With DD-r2SCANH with spin-orbit coupling, we obtain for AgSrP (space group P6$_3$/mmc) a calculated energy band gap of 1.00 eV.
With HSE06, we obtain for UMgF$_6$ (space group Fm$\bar{3}$m) a calculated energy band gap of 3.61 eV.
With HSE06, we obtain for HgAg$_2$GeTe$_4$ (space group I$\bar{4}$) a calculated energy band gap of 0.52 eV.
With r2SCAN, we obtain for SrSn3S4 (space group R3m) a calculated energy band gap of 1.07 eV.
Calculations on Ba$_2$GeS$_4$ (space group Pnma) with TASK yield a calculated energy band gap of 3.47 eV.
Calculations on BePr$_2$CaO$_5$ (space group Pna2$_1$) with DD-RSH-CAM (remark: 4f levels left out) yield a calculated energy band gap of 6.71 eV.
Calculations on Zr2SiAsPo2 (space group P-4m2) with rev-vdW-DF2 yield a calculated energy band gap of 0.00 eV.
Calculations on YAlTeO6 (space group P312) with HSE06 yield a calculated energy band gap of 5.50 eV.
Calculations on In3GaN4 (space group Cm) with HSE06 yield a calculated energy band gap of 1.06 eV.
With r2SCAN, we obtain for Rb$_2$SiAs$_2$ (space group Ibam) a calculated energy band gap of 1.34 eV.
Calculations on Sn2Sb2Se5 (space group P-3m1) with HSE06 yield a calculated energy band gap of 0.21 eV.
Calculations on SrSb (space group P$\bar{6}$2m) with QSGW yield a calculated energy band gap of 0.80 eV.
With r2SCAN, we obtain for CuHf$_2$Si$_2$ (space group C2/m) a calculated energy band gap of 0.00 eV.
With HSE06, we obtain for CdMg$_3$S$_4$ (space group P$\bar{4}$3m) a calculated energy band gap of 3.81 eV.
Calculations on yttrium dititanate (Y$_2$Ti$_2$O$_7$) (space group P2$_1$/c) with HSE06 yield a calculated energy band gap of 5.66 eV.
With evGW0, we obtain for chalcopyrite LISe (space group I$\bar{4}$2d) a calculated energy band gap of 3.26 eV. In the lab, LiInSe2 (Pna21) shows a band gap of 2.83 eV (300 K, UV-vis-NIR transmission).